Calculations on Mo4GaTe4Se4 (F-43m) (+1.5% (001) biaxial strain) with DFT (PBEsol) yield a mean atomic volume of 23.1 Å^3/atom. In experiments on unstrained Mo4GaTe4Se4 (F-43m), the volume is 23.03 Å³/atom (diffraction). With DFT (PBEsol), we obtain for Ca2ScBiO6 (Fm-3m) a mean atomic volume of 13.5 Å^3/atom. Calculations on HfZrSi2O8 (Pm) (on the lattice of HfZrTi2O8) with MS2 yield a calculated band gap E_g of 3.79 eV. With DFT (r2SCAN), we obtain for wurtzite CdSe (P6_3mc) (ε_[1-100] = -2.4%, uniaxial) a mean atomic volume of 28.7 Å^3/atom. Experimentally, unstrained CdSe (P63mc) has a volume of 28.05 Å³/atom (diffraction).